Formula, Symmetry, Case, Functional, Remark, Result, experiment
SrNd₂BeO₅, I4/mcm, temperature: 300, "Boltzmann equation in PET-OMat, on a structure that the potential relaxed and DFT didn't", -, "orientationally averaged κ_ph at room temperature from the BTE with MLIP force constants 2.81 W/(m K); κ_L along the highest-κ_L direction (BTE, MLIP, 300 K) 3.05 W/(m K); κ_L along the lowest-κ direction at room temperature (MLIP, BTE) 2.70 W/(m K); highest-to-lowest directional ratio of lattice thermal conductivity κ_l at room temperature obtained by solving the BTE with a machine learning potential (MLP) 1.13; isotopically pure mean κ_L at room temperature (MLIP, BTE) 2.83 W/(m K); mean ratio of phonon linewidth to phonon frequency at room temperature from the Boltzmann equation with MLIP force constants 3.19 %", -
CaV₄O₁₁, C2/m, -, r²SCAN, -, shear modulus μ 32 GPa; Young modulus 82 GPa, -
MoTc₂C₂, P6₃/mmc, -, r²SCAN, -, bulk modulus K 359 GPa, -
CsBaP, Pbcn, temperature: 300, r²SCAN+rVV10, -, "κ_L,c(300 K) from DFT (r2SCAN) + phonon BTE 0.73 W/(m K)", -
CaNb₂CN₂, P3̄m1, -, r²SCAN, -, ρ 6.22 g/cm^3; energy of cohesion 6.52 eV/atom; DOS at E_F 0.184 per eV per atom, -
chalcopyrite MgSnP₂, -, -, r²SCAN, -, volume per atom 25.0 Å^3/atom, -
TlOsOBr₄, C2/m, -, r²SCAN+rVV10, -, volume per atom 24.4 Å^3/atom, -
MgFeF4, Cmmm, -, r²SCAN+U, -, shear modulus μ 39 GPa; Young modulus 104 GPa, -
TaInAsSe, P3m1, -, r²SCAN+rVV10, -, magnetic moment per atom 0.08 μ_B/atom, -
CaPb₅, Cmmm, -, r²SCAN, -, volume per atom 30.4 Å^3/atom, -
Mn₃Fe₄Co₈Ge, Pm3̄m, -, r²SCAN, -, magnetic moment per atom 2.06 μ_B/atom, -
Cu₃Pd₂PtO₆, Pmna, -, r²SCAN, -, theoretical E_g 0.88 eV, -
Co₄Fe₈Te₃Se₉, Pm, -, r²SCAN, -, ρ 5.32 g/cm^3; ΔE vs. competing phases 39 meV/atom; energy of cohesion 3.88 eV/atom, -
LaMnB₄, Cmmm, (131) facet, r²SCAN, -, surface energy per unit area 1.71 J/m^2, -
Ti₅B₄C₃, P3̄m1, -, r²SCAN, -, ρ 4.71 g/cm^3; ΔE vs. competing phases 10 meV/atom; energy of cohesion 6.96 eV/atom; DOS at E_F 0.11 per eV per atom, -
chalcopyrite BeSiP₂, -, -, r²SCAN, -, "lattice thermal conductivity along the a axis at room temperature from the Boltzmann transport equation with r2SCAN 124.00 W/(m K); κ_lat,b (300 K, BTE, r2SCAN) 124.00 W/(m K); κ_L,c(300 K) from DFT (r2SCAN) + phonon BTE 131.02 W/(m K); thermal-conductivity-weighted median phonon mean free path at room temperature from r2SCAN BTE calculations 639.0 nm; isotopically pure average lattice thermal conductivity at room temperature (r2SCAN, BTE) 128.64 W/(m K); fractional four-phonon contribution to the inverse lifetime of heat-carrying phonons at room temperature from Boltzmann transport theory at the r2SCAN level 5.1 %", -
Cs2RbGaOS2, P21/c, -, r²SCAN, -, bulk modulus K 20 GPa, -
MgTiN₂, I4̄2d, -, r²SCAN, -, theoretical E_g 2.62 eV, -
stishovite (SiO2), P42/mnm, -, HSE, without LO-TO splitting, highest phonon wavenumber at q = 0 (without LO–TO splitting) 965 cm⁻¹, "highest zone-centre phonon = 967 cm⁻¹ (rutile (stishovite), Raman scattering)"
NaReO4, I41/a, -, r²SCAN+rVV10, -, bulk modulus K 38 GPa, -
BeIr₂Se₄, Fd3̄m, -, HSE, -, theoretical E_g 1.38 eV, -
LiMgTaO₃, Imm2, -, r²SCAN+rVV10, -, enthalpy of formation -2.48 eV/atom, -
HfTa₃Ge₄As₄, P4mm, -, r²SCAN, -, shear modulus μ 93 GPa; Young modulus 231 GPa, -
Rb₄Pt₃S₅, R3c, -, r²SCAN, -, bulk modulus K 26 GPa, -
C₂Te, R3̄m, -, r²SCAN+rVV10, -, theoretical E_g 0.00 eV, -
In₃Al₂BiSb₄, R3m, -, a fit to the RPA's screening (on r²SCAN's bands), -, reciprocal screening length 1.12 Å⁻¹, -
K₂NaNi₃O₆, P1̄, temperature: 300, "Boltzmann equation in PET-OMat, on a structure that the potential relaxed and DFT didn't", -, "orientationally averaged κ_ph at room temperature from the BTE with MLIP force constants 2.00 W/(m K); κ_L along the highest-κ_L direction (BTE, MLIP, 300 K) 4.18 W/(m K); κ_L along the lowest-κ direction at room temperature (MLIP, BTE) 0.72 W/(m K); highest-to-lowest directional ratio of lattice thermal conductivity κ_l at room temperature obtained by solving the BTE with a machine learning potential (MLP) 5.82; isotopically pure mean κ_L at room temperature (MLIP, BTE) 2.01 W/(m K); mean ratio of phonon linewidth to phonon frequency at room temperature from the Boltzmann equation with MLIP force constants 3.40 %", -
LiSc₃O₃N, Pm3̄m, -, "r²SCAN, for the best-conducting or the mean polarisation", -, lowest plasmon energy for the most conductive or the average polarisation 2.28 eV, -
LiGaTiSiO6, Cm, -, GGA-PBEsol, -, static dielectric constant 23.7, -
Pd₃P₂Se₆S₂, P3̄m1, -, "HSE06, with r²SCAN's spin-orbit correction", -, theoretical bandgap of the photodiode absorber 2.03 eV, -
Cu₇Al, Fm3̄m, -, r²SCAN, -, volume per atom 11.8 Å^3/atom, -
KInTe, Pnma, -, r²SCAN, -, bulk modulus K 15 GPa, -